Simulation summary

Task: estimate the r²SCAN result for Eu3Pt7B2 in R-3m.
Answer: nearest neighbours (Pt–B) 2.17 Å, nearest neighbours (Pt–Pt) 2.75 Å and nearest neighbours (Eu–Pt) 3.16 Å

Q: What does r2SCAN+rVV10 give for Na$_2$YGaI$_6$ in No. 146?
A: The field gradient Vzz (Y) is -0.163 ×10²¹ V/m², the field gradient's asymmetry (Y) is 0.00, the field gradient Vzz (Ga) is 0.137 ×10²¹ V/m², the field gradient's asymmetry (Ga) is 0.00, the quadrupole coupling size (Ga) is 0.567 MHz and the highest NQR line (Ga) is 0.283 MHz.

Task: estimate the r²SCAN result for Au$_7$Ga$_3$Sn in No. 12.
Answer: permittivity at 633 nm (ε1) -13 and permittivity at 633 nm (ε2) 26

Task: estimate the r²SCAN result for Mg$_4$Ag$_3$Ga$_5$ in No. 2.
Answer: mean Bader basin volume (Mg) 7.1 Å³, mean Bader basin volume (Ag) 24.5 Å³ and mean Bader basin volume (Ga) 24.1 Å³

Task: estimate the r²SCAN result for MoPt$_2$Cu in No. 47.
Answer: mean Bader basin volume (Mo) 12.7 Å³, mean Bader basin volume (Pt) 17.0 Å³ and mean Bader basin volume (Cu) 10.7 Å³

Q: What does r2SCAN+rVV10 give for (C$_4$H$_4$N$_2$)(C$_6$H$_2$O$_2$F$_4$) in No. 2?
A: The volume is 10.0 Å³/atom.
As measured, it has a volume of 10.81 Å³/atom (294 K, diffraction).

Q: What does r2SCAN+rVV10 give for C$_{14}$H$_{20}$CoN$_{10}$O$_8$ in No. 2?
A: The elastic constant (C44) is 22.3 GPa, the elastic constant (C55) is 7.3 GPa, the elastic constant (C66) is 2.7 GPa, the elastic constant (C14) is -2.9 GPa, the elastic constant (C15) is -4.2 GPa and the elastic constant (C16) is 3.9 GPa.

Task: estimate the r²SCAN result for LaNiAu in P21/c.
Answer: electrons per atom (filled shells, La 5d) 2.3, band centre from the Fermi level (filled shells, La 5d) -2.58 eV, electrons per atom (filled shells, La 4f) 0.2, band centre from the Fermi level (filled shells, La 4f) -2.02 eV, electrons per atom (filled shells, Ni 3d) 8.9 and band centre from the Fermi level (filled shells, Ni 3d) -1.64 eV